DFT results

| Compound | Symmetry | System | experiment | Theory | Remark | Magnetic moment [μB per atom] |
|---|---|---|---|---|---|---|
| PdPtMnTe<sub>6</sub> | P312 | - | - | DFT (PBEsol) | - | 0.30 |
| MnS<sub>2</sub> | P6<sub>3</sub>mc | - | - | r²SCAN+rVV10 | - | 1.00 |
| BiTl<sub>2</sub>FeO<sub>6</sub> | R3 | - | - | r²SCANh | not the ground state | 0.50 |
| C<sub>2</sub>CuN<sub>2</sub>Se<sub>2</sub> | C2/m | - | - | rVV10 | - | 0.00 |
| TiZnSn | P6<sub>3</sub>/mmc | - | - | PBEsol+SOC | - | 0.27 |
| CoAgCu<sub>3</sub> | R3m | - | - | BEEF-vdW | - | 0.32 |
| VFeAs2 | Pmc2_1 | spins up-down-up-down | - | DFT (PBEsol) | - | 0.00 |
| USbTe | P4/nmm | - | saturation moment per atom 0.6433 μB (2 K, vibrating-sample magnetometry) | DFT (r2SCAN) | - | 0.93 |
| La2ZnIrO6 | P21/c | at 5 GPa | - | DFT (PBEsol) | - | 0.09 |
| Mg2Co2Ga | Immm | on the lattice of Mg2Pd2Ga | - | DFT (PBEsol) | - | 0.24 |
| Mn<sub>5</sub>ZnGa<sub>4</sub> | P4/mmm | (001)-plane biaxial strain: +0.8% | - | SOGGA11 | - | 1.17 |
| VMn<sub>2</sub>Ge | P4/mmm | (100)-plane biaxial strain: -1.2% | - | OFR2 | - | 0.25 |
| MnNbS4 | P2/m | - | - | r²SCAN+D3(BJ) | - | 0.62 |
| TaNbCo<sub>4</sub> | P-3m1 | ordered, space group P-3m1, 62% unlike pairs | - | DFT (r2SCAN) | - | 1.17 |
| Co<sub>2</sub>NiPt<sub>3</sub> | P3m1 | - | - | DFT (LDA) | - | 0.88 |
| CoGa2SSe3 | P1 | - | - | PBE0 | not the ground state | 0.43 |